crystal; symmetry; case; method; remark; result; lab value
SiGeO₄; P-42₁m, tetragonal; -; AM05; -; calculated bandgap energy 2.46 eV; -
Fe₂BiTiO₆; R3, rhombohedral; -2.25% axial strain in the [11-20] direction; PET-OMat-S (machine-learned potential); -; mean atomic volume 12.1 A^3/atom; -
PbIn; R-3m, rhombohedral; -; SCAN; -; mean atomic volume 28.8 A^3/atom; -
ZrHfCaBaO₆; I-4, tetragonal; -; r²SCAN; -; "a-axis lattice constant 5.752 Å; unit cell dimension c 8.344 Å; crystal density 6.533 g/cm3; average nearest-neighbor distance 2.187 Å"; -
Sc2TaBiO8; I-4; -; r²SCAN; -; harmonic average of the effective mass of holes over crystal directions 1.977 m_e; -
Sn₂In; P2, monoclinic; -; GGA-PBEsol; doubtful; density of states N(E) averaged over approximately E_F ± 0.4 eV 0.522 states/eV per atom; -
In₂PSb; P3m1, trigonal; at 3 GPa; LDA; -; mean atomic volume 27.7 A^3/atom; -
hcp Pd; P63/mmc; at 4.5 GPa; r²SCAN; -; "density of states N(E) averaged over approximately E_F ± 0.2 eV 2.202 states/eV per atom; mean Fermi velocity ⟨v_F⟩ 2.425 10⁵ m/s"; -
ReWS₃Se; P3m1, trigonal; -; PBE+D3(BJ); -; "crystal density 8.533 g/cm3; average nearest-neighbor distance 2.422 Å; a-axis lattice constant 3.139 Å; unit cell dimension c 12.43 Å; mean bond length between the Re site and its 6 nearest neighbours 2.475 Å"; -
LiY3Pd2Cd2; R-3m; -; PET-OMat-S (machine-learned potential); -; mean atomic volume 24.1 A^3/atom; -
C15 Cu₂Mg; -; at 15 GPa; PBE+D3; -; mean atomic volume 12.3 A^3/atom; Cu2Mg (Fd-3m) at ambient pressure: volume = 14.42 Å³/atom (diffraction)
KCuTiN2; P-4m2; +1% biaxial strain in the (001) plane, other dimensions held; PET-OMAD-S (machine-learned potential); without LO-TO splitting; top zone-centre optical mode 531 cm-1; -
ZnHgO₂; P3m1, trigonal; -; PBE+D3(BJ); doubtful: it includes the strain energy of another functional's geometry; E_form -0.75 eV atom⁻¹; -
L10 AgAu; -; -3% axial strain in the [100] direction; MACE-MPA-0 (machine-learned potential); -; "energy difference ΔE with respect to the unstrained lattice 4.811 meV atom⁻¹; longitudinal stress in uniaxial tension (+) or compression (−) -3.129 GPa"; -
Au; Fm-3m; -; r²SCAN+rVV10; -; density of states N(E) averaged over approximately E_F ± 0.4 eV 0.254 states/eV per atom; -
nordenskiöldine (CaB₂SnO₆); -; under biaxial strain of -1.5% in the (10-10) plane, other dimensions fixed; GGA-PBE; -; m_e* 0.72 m_e; -
tetrataenite (FeNi); -; at 20 GPa; r²SCAN; -; "density of states N(E) averaged over approximately E_F ± 0.2 eV 0.513 states/eV per atom; mean Fermi velocity ⟨v_F⟩ 5.919 10⁵ m/s; spin polarization around the Fermi energy -54.88 %; largest local magnetic moment (spin contribution) 2.989 μB"; Fe0.5Ni0.5 (alloy, Fm-3m) at ambient pressure: ordered moment = 2.6 μB (for Fe, neutron diffraction and magnetometry)
cadmium gallate (CdGa₂O₄); I-4, tetragonal; at 4 GPa; GGA-PBEsol; -; "a-axis lattice constant 4.934 Å; unit cell dimension c 7.788 Å; crystal density 5.533 g/cm3; average nearest-neighbor distance 1.884 Å; mean bond length between the Ga site and its 4 nearest neighbours 1.836 Å"; CdGa2O4 (spinel, Fd-3m) at ambient pressure: density = 6.62 g/cm³ (X-ray density)
Al₃Nb₄C₆; P6₃/mmc, hexagonal; -; GGA-PBEsol; -; mean atomic volume 11.1 A^3/atom; -
SnGeSiS₆; Cc, monoclinic; -3% (001) biaxial strain; r²SCAN; -; m_e* 0.59 m_e; -
Al₂GaInN₄; I-4, tetragonal; -2.4% axial strain in the [100] direction; r²SCAN+D3(BJ)-ATM; -; mean atomic volume 11.6 A^3/atom; -
AlGaInLuO₆; Cm, monoclinic; -; GGA-PBE; -; m_e* 0.29 m_e; -
rhombohedral germanium selenide; R3m, rhombohedral; -; LDA; -; mean atomic volume 21.4 A^3/atom; GeSe (Pnma): volume = 22.57 Å³/atom (diffraction)
CdZnW2O8; P2; -; PBEsol+U; doubtful; harmonic average of the effective mass of holes over crystal directions 1.196 m_e; -